Simulation summary

## KLi2Sb (space group Pmmn)
WC results
computed smallest direct gap: 0.854 eV

## CdHgS2 (space group Pna2_1), (100) surface, 10.8 Å thick layer
hybrid DFT (HSE06) results
computed smallest direct gap: 1.813 eV

## BeCd3S2Te2 (space group R3m), (11-20) surface, 4.2 Å thick layer
HSE12 results
computed smallest direct gap: 3.456 eV

## AgSnInSe3 (space group Cmcm)
r2SCAN+rVV10 results
computed smallest direct gap: 0.902 eV

## NaHS (space group R3m), (11-20) surface, 19.9 Å film
hybrid DFT (HSE06) results
computed smallest direct gap: 4.234 eV

## HgZnSe2 (space group Pna2_1)
DFT (r2SCAN) results
computed smallest direct gap: 0.512 eV

## Zr3S5Te (space group P31m)
HSE06+D3 results
computed smallest direct gap: 1.812 eV

## Al5P3Sb2 (space group Imm2), (100) surface, 4.1 Å thick layer
DFT (r2SCAN) results
computed smallest direct gap: 2.312 eV

## ZrSSe (space group P2/m), sheet, 2 layers
HSE06+D3 results
computed smallest direct gap: 1.405 eV

## Be2HgZnS4 (space group Cm)
HSEsol results
computed smallest direct gap: 2.738 eV

## yttrium orthotantalate (YTaO4) (space group I4_1md), (110) surface, 7.3 Å thick layer
sX-LDA results
computed smallest direct gap: 4.889 eV
observed: bulk YTaO4 (C2/c): band gap 5.0 eV (transmittance)

## CsPbTlCl6 (space group P312), (11-20) surface, 14.4 Å thick layer
TM results
computed smallest direct gap: 2.217 eV

## YNbIr2Sb2 (space group Pmn2_1), (100) surface, 8.9 Å thick layer
DFT (r2SCAN) results
remark: doubtful: the gap is so narrow that the bands may be crossed or inverted
computed smallest direct gap: 0.143 eV

## Cd5S2Te3 (space group Imm2)
HISS results
computed smallest direct gap: 1.525 eV

## calcium silicon nitride (CaSiN2) (space group I-42d), (110) surface, 5.5 Å thick layer
MS1 results
computed smallest direct gap: 2.810 eV
observed: bulk CaSiN2 (orthorhombic, Pbca): optical gap 4.16 eV (approximate value, diffuse reflection spectrum)

## Al2PSb (space group R3m), (11-20) surface, 8.2 Å film
BEEF-vdW results
computed smallest direct gap: 1.288 eV

## SrAl2As2 (space group P6_3/mmc), (11-20) surface, 4.0 Å thick layer
DFT (LDA) results
computed smallest direct gap: 0.662 eV

## TlCO2H (space group Pnna)
HISS+SOC results
computed smallest direct gap: 4.889 eV

## Pb5STe4 (space group C2/m)
r2SCAN-L results
computed smallest direct gap: 0.970 eV

## BiSbSe2Te (space group P2_1/m)
DFT (LDA) results
computed smallest direct gap: 0.204 eV
observed: BiSbSe2Te (tetradymite solid solution, R-3m): band gap 0.3 eV (77 K, scanning tunneling spectroscopy)

## MgHgTe2 (space group Pmn2_1), (100) surface, 9.2 Å thick layer
HISS+SOC results
computed smallest direct gap: 2.256 eV

## Rb2NaP (space group P6_3/mmc), (10-10) surface, 13.7 Å thick layer
r2SCAN+SOC results
remark: doubtful: the gap is so narrow that the bands may be crossed or inverted
computed smallest direct gap: 0.112 eV

## ZrHgS2 (space group R-3m), (11-20) surface, 3.6 Å thick layer
GW (G₀W₀@r2SCAN) results
computed smallest direct gap: 4.301 eV

## silicon ditelluride (SiTe2) (space group P2_1/c), two-dimensional crystal, 1 ML
HSE03 results
computed smallest direct gap: 2.046 eV